Simulation summary

When rhombohedral perovskite CsGeI3 is calculated with hybrid DFT (HSE06), the cubic lattice parameter a (HSE06) is 5.955 Å, the lowest polar phonon frequency (HSE06) is -107 cm⁻¹, negative if imaginary, the well depth ΔE of the lowest-energy polar minimum (HSE06) is 120.7 meV per formula unit, the Ps at the well minimum (HSE06) is 30.7 μC/cm2 and the polar-mode effective charge (HSE06) is 9.13 e. When fcc Pb (mu star: 0.09) is calculated with anisotropic Eliashberg theory in PBEsol with spin-orbit coupling, the superconducting temperature by anisotropic Eliashberg theory with spin-orbit coupling is 7.9 K. When Pb3Bi in Pm-3m (mu star: 0.09) is calculated with DFT (PBEsol), the superconducting temperature by Allen and Dynes's formula with spin-orbit coupling is 8.9 K and the ωln including spin–orbit interaction is 4.4 meV. As measured, InAs (F-43m) has a volume of 27.79 Å³/atom (diffraction). We ran r2SCAN+rVV10 on zinc-blende InAs and found that its V/N is 28 A^3/atom. In the lab, SiF4 (I-43m) shows a volume of 15.83 Å³/atom (diffraction). When SiF4 in I-43m (parts: molecules) is calculated with r2SCAN+D4, the volume in r2SCAN+D4 is 14.76 Å³ per atom, the lattice energy in r2SCAN+D4 is 40.1 kJ/mol and the lattice energy in r2SCAN+D4, without its dispersion term is 22.7 kJ/mol. When zinc-blende InSb in F-43m is calculated with r2SCAN+rVV10, the total magnetic moment per atom is 0.0 μB/atom. In experiments on ZnSe (F-43m), the electron mass is 0.17 m_e and the hole mass is 0.6 m_e (zincblende, 300 K). When zinc-blende ZnSe in F-43m is calculated with DFT (r2SCAN), the smallest principal value of the conduction-band effective mass tensor is 0.13 m₀, the electron effective mass in the heaviest direction is 0.13 m₀, the electron density-of-states effective mass is 0.13 m₀, the CB to CB+1 separation ΔE at the CBM k-point is 4.45 eV, the minimum interband spacing to the next-higher band over near-edge electron states is 4.30 eV and the minimum eigenvalue of the hole effective-mass tensor is 0.65 m₀. We ran Cantera on POCl2F in Pnma (energy: 45.4) and found that its retention temperature is 141 K, its sublimation temperature at 1 bar is 244 K and its enthalpy of sublimation at 1 bar is 41.3 kJ/mol. In experiments on EuH2 (Pnma), the volume is 14.20 Å³/atom (diffraction) and the Curie-Weiss temperature is 25 K (polycrystal, inverse susceptibility). We ran hybrid DFT (HSE06) on EuH2 in Pnma and found that its volume in HSE06 is 14.03 Å³ per atom, its coupling of the nearest spins in HSE06 (positive if ferromagnetic) is 2.32 meV, its sum of one spin's couplings in HSE06 is 9.7 meV and its Curie-Weiss temperature in HSE06 is 48 K. As measured, BeTe (F-43m) has a smallest direct gap of 4.2 eV. We ran DFT (r2SCAN) on B3 BeTe and found that its computed minimum vertical gap between the valence and conduction bands is 4.04 eV. We ran DFT (r2SCAN) on rock-salt MgO and found that its total magnetic moment per atom is 0.0 μB/atom. In the lab, AlN (P63mc) shows a band gap of 6.0 eV (direct). When 2H-AlN (start: r²SCAN) is calculated with G0W0@r2SCAN, the lowest direct r2SCAN+G0W0 bandgap is 6.37 eV and the difference between the direct and fundamental band gaps (G0W0 from r2SCAN) is 0.00 eV. When Pb2Bi in Immm is calculated with DFT (r2SCAN), the V/N is 31 A^3/atom. We ran r2SCAN, between its own band edges on the point defect O_{N} in GaAlN2 in P3m1 and found that its defect donor level below the conduction band minimum (r2SCAN only) is 0.04 eV, its acceptor transition level of the defect relative to the valence band maximum, from r2SCAN alone is 3.39 eV and its depth of the deepest defect level from the nearest band edge (r2SCAN only) is 0.04 eV. When MgZn2O3 (alloy, P63mc) is measured, the band gap is 3.99 eV (film, optical transmission). We ran an optimally tuned hybrid with spin-orbit coupling on MgZn2O3 in R3m and found that its computed Eg is 4.3 eV. Experiment gives In0.75Ga0.25P (P63mc) a band gap of 1.6 eV (nanostructure, 10 K, photoluminescence assigned to band-to-band emission). When In3GaP4 in I-42m (start: r²SCAN) is calculated with G0W0@r2SCAN, the lowest direct r2SCAN+G0W0 bandgap is 1.64 eV and the difference between the direct and fundamental band gaps (G0W0 from r2SCAN) is 0.00 eV. In the lab, GaP (F-43m) shows a volume of 20.24 Å³/atom (diffraction). When zinc-blende GaP in F-43m is calculated with DFT (r2SCAN), the V/N is 20 A^3/atom. We ran DFT (r2SCAN) on cubic CsGeBr3 in Pm-3m and found that its formation enthalpy is -1.2 eV/atom. When KPdF3 in R-3c is calculated with DFT (r2SCAN), the total magnetic moment per atom is 0.0 μB/atom. When LiMnSiO4 in Imma is calculated with DFT (r2SCAN), the mass per unit volume is 4.03 g/cm^3, the E_hull (compound itself excluded from the hull) is 72 meV/atom and the cohesive energy Ec is 5.47 eV/atom. We ran py-sc-fermi on GaAl3N4 in I-42m (density: 18, kelvin: 300, masses: electron 0.8 hole 5.01) and found that its log₁₀(ne/cm⁻³) at 300 K is 16.4. We ran r2SCAN (on a learned potential's structures, which DFT didn't relax again where its forces were small, with any size correction from that potential's own relaxations) on lithiophilite (LiMnPO4) (ion: Li, by: vacancy, directions: 1) and found that its lithium vacancy migration energy is 0.35 eV.